Compound & Space group & System & Functional & Calculated band gap [eV] & experimental value \\
\hline
1T-hafnium disulfide & No. 164 & - & HSE06 & 1.65 & band gap 2.02 eV (300 K, transmittance and thermoreflectance) \\
vacancy-ordered double perovskite Cs2SnCl6 & Fm-3m & -1.2% biaxial strain in the (001) plane & r2SCAN & 3.13 & unstrained Cs2SnCl6 (Fm-3m): optical gap 4.39 eV (powder, UV-vis absorption edge) \\
MoP & P-6m2 & +1.2% biaxial strain in the (0001) plane & PBEsol & 0.00 & unstrained MoP (P-6m2): band gap 0 eV (a metal, no gap) \\
monoclinic ZrSnS4 & No. 10 & +2% uniaxial strain along [001], other dimensions held & rVV10 & 0.00 & - \\